| Crystal | Space group | Case | Method | Remark | Result | measured |
|---|---|---|---|---|---|---|
| Zn4BeSe3Te2 | Imm2, No. 44 | Li on the Zn site (site 2 of 4), 1 in 12 | r2SCAN | - | unit-cell edge length a 3.961 Å; b-axis lattice constant 4.097 Å; c 29.26 Å; doped-site bond distance d_avg, averaged over the 4 nearest neighbours 2.587 Å; relative change in volume per atom -0.267 % | - |
| Ta2W3 | - | (001) film, about 8 Å thick ({100} on the underlying cubic axes), with Mo for the outermost W | HSE12s | - | average DOS within approximately ±0.2 eV of the Fermi level 1.343 states/eV per atom | - |
| SnInYBr6 | P312, No. 149 | neutral vacancy on the Br sublattice, 27-atom cell, from the pure elements | r2SCAN | - | energy of formation 3.2 eV | - |
| wurtzite gallium nitride | - | Au on the Ga site, 25% Au | PBEsol | - | M_tot per cell 0.100 μ_B; max. atomic spin moment m_s 0.049 μ_B | - |
| NiFe5 | C2/m, No. 12 | (010) surface plane, 10.9 Å film | PBEsol | not the ground state | work function Φ 4.0 eV | - |
| RhIrW2 | I4/mmm, No. 139 | (100) surface plane, 9.7 Å film | PBEsol | - | average DOS within approximately ±0.2 eV of the Fermi level 0.797 states/eV per atom | - |
| lutetium pyrosilicate | C2/m, No. 12 | - | AM05 | - | calculated width of the largest electronic gap close to E_F 4.781 eV; calculated energy gap between occupied and unoccupied states 4.781 eV | optical gap = 7.15 eV (10 K, exciton peak in synchrotron VUV luminescence excitation) |
| Pd2Au2AgCu2 | C2/m | - | EAM (force field) | without LO-TO splitting | highest optical phonon frequency at Γ 186 cm^-1 | - |